crystal	symmetry	system	method	remark	result	experimental value
YCo₃B₂	#191	-	DFT-PBE	-	lattice constant a 5.001 angstrom; lattice parameter c 3.011 angstrom; ρ 7.314 g/cm³; mean nearest-neighbour (NN) spacing 2.220 angstrom; average bond length from Y to its 20 closest atoms 2.919 angstrom	a = 5.021, c = 3.025 Å (diffraction)
GaAlNAs	#25	-	PBE+D3(BJ)	-	near-Fermi-level density of states (DOS, window half-width ≈ 0.4 eV) 0.153 states/eV per atom	-
AgO4I	I-42m	(100) surface, 5.2 Å film	DFT-HSE06	-	calculated smallest direct gap 2.600 eV	-
ordered In₀.₇₅Ga₀.₂₅N	#156	V_N⁰ center (site 2 of 4), 32-atom supercell, referenced to the pure elements	DFT-PBEsol	doubtful: it includes the strain energy of another functional's geometry	E_form 1.55 eV	-
α-KHF2	I4/mcm	-	vdW-DF	-	calculated largest spacing between adjacent energy levels near the Fermi level 7.441 eV; calculated E_gap (HOMO-LUMO) 7.441 eV	-
AgCuAl	R3m	(11-20) surface, 7.2 Å film	DFT-PBE	-	surface energy γ 0.92 J/m^2	-
Hf₂ZrC₃	#164	-	DFT-PBE	-	near-Fermi-level density of states (DOS, window half-width ≈ 0.4 eV) 0.144 states/eV per atom	-
(010) SrCuFeO₃ surface	#38	film thickness 7.9 Å	PBEsol+U	-	electron affinity χ 3.48 eV	-